optPBE-vdW gives SrCa2Al (space group P4mm) a density of states within about 0.2 eV of the Fermi level of 0.835 states/eV per atom and a mean Fermi velocity of 3.474 10⁵ m/s.
mTASK gives BaSrSeSO8 (space group P3m1) (-1% biaxial strain in the (10-10) plane) a theoretical band gap of 6.54 eV.
GW (G0W0@PBEsol) gives Cd2HgMgS4 (space group Pmm2) a theoretical smallest direct gap of 1.769 eV.
r2SCAN gives AlB2-type zirconium diboride (space group P6/mmm) (+3% shear strain between [0001] and [1-100]) a lowest optical phonon at the zone centre (negative if imaginary) of 431.2 cm⁻¹, an electron-phonon coupling constant λ of 0.127 and an electrons' mean free path at 300 K of 46.25 nm.
optB88-vdW gives Pd2In (space group Fd-3m) (on the lattice of Ni2In) a theoretical band gap of 0.00 eV.
r2SCAN predicts that CsRb2AgF4 (space group Imm2) (remark: doubtful: the cell and its end members may not have kept one structure) has an energy of mixing from Cs3AgF4 and Rb3AgF4 in the Immm structure of 13.68 meV/atom.
optB86b-vdW gives ZrTiAg (space group P4/mmm) (on the lattice of ZrTiCu) a density of states within about 0.2 eV of the Fermi level of 0.598 states/eV per atom.
WC gives CsPb2F5 (space group I4/mmm) an elastic constant C44 of -32.21 GPa.
As measured, Ni3Al (Pm-3m) has an ordered moment of 0.075 μB (cubic Cu3Au type (L1_2), for Ni, magnetisation). LDA+SOC predicts that γ′-trinickel aluminide (space group Pm-3m) has a density of states within about 0.2 eV of the Fermi level of 1.048 states/eV per atom, a largest spin moment on one atom of 0.196 μB and a largest orbital moment on one atom, in size of 0.013 μB.
PET-MAD-S 1.6+D3(BJ) (machine-learned potential) predicts that Cd4ZnTe5 (space group R3m) has a volume of 33.2 Å³ per atom.
r2SCAN gives RbCN (space group Pmmn) (on the lattice of KCN) a theoretical band gap of 5.27 eV.
ωB97X predicts that RbCdIrBr4Cl2 (space group C2) (+1.2% biaxial strain in the (100) plane) has a theoretical band gap of 8.37 eV.
vdW-DF-cx gives ordered Hf0.5Ti1.5Pd (space group P4mm) a density of states within about 0.2 eV of the Fermi level of 0.694 states/eV per atom.
PBEsol predicts that SrMgAsBr (space group P4/nmm) has a lowest optical phonon at the zone centre (negative if imaginary) of 37.99 cm⁻¹, a mean electronic relative permittivity of 7.435, a long-wavelength refractive index (mean over directions) of 2.727 and a birefringence (extraordinary less ordinary index) of -0.352.
HSE06 predicts that ZrPtSe2Te2 (space group C2/m) has a density of states within about 0.4 eV of the Fermi level of 0.158 states/eV per atom.
mBJ gives Ca2CdO3 (space group Immm) a mean electron mass of 0.46 electron masses.
r2SCAN gives Ti2ZnAl3 (space group P63/mmc) (on the lattice of Sc2ZnAl3) a resistivity at 300 K of 57.8 μΩ cm.
PBEsol gives Ti3Mo2Ni (space group P4/mmm) (remark: without LO-TO splitting) a top optical phonon of 291 cm⁻¹.
SCAN predicts that Rb2Ga2SiGe (space group P-6m2) (+3% biaxial strain in the (0001) plane) has an energy relative to the unstrained cell of 17.73 meV/atom and a mean in-plane stress, positive in tension of 2.923 GPa.
MACE-MPA-0 (machine-learned potential) gives BaBi2Al2O7 (space group R32) (+1.5% biaxial strain in the (0001) plane, other dimensions held) (remark: without LO-TO splitting) a top optical phonon of 872 cm⁻¹.
HSE06+BSE gives K2LuInO4 (space group P2/m) a refractive index at 589 nm with excitons of 1.977.
PBEsol+SOC gives MnPd2PtO6 (space group Cmmm) a net moment of 0.43 μB per atom.
PBEsol gives GaAl2P2As (space group P3m1) (+2% uniaxial strain along [11-20], other dimensions held) an energy relative to the unstrained cell of 3.708 meV/atom and a uniaxial stress, positive in tension of 2.852 GPa.
LAK gives ScZrN2 (space group P4/mmm) (-1% uniaxial strain along [110]) a volume of 11.9 Å³ per atom.